* stibivanite (Sb2VO5) [#15], FM state: DFT (PBEsol) maximum local spin moment 0.646 Bohr magnetons
* TiMnO3 [R3c], -2.4% biaxial strain in the (0001) plane: optB86b-vdW+U maximum local spin moment 4.579 Bohr magnetons [lab value: unstrained TiMnO3 (R3c): ordered moment 3.9 μB (for Mn, 2 K, neutron diffraction)]
* GdTaS4 [#15]: hybrid DFT (HSE06) maximum local spin moment 6.868 Bohr magnetons
* UNCl (uranium nitride chloride) [#129]: DFT-LDA maximum local spin moment 1.807 Bohr magnetons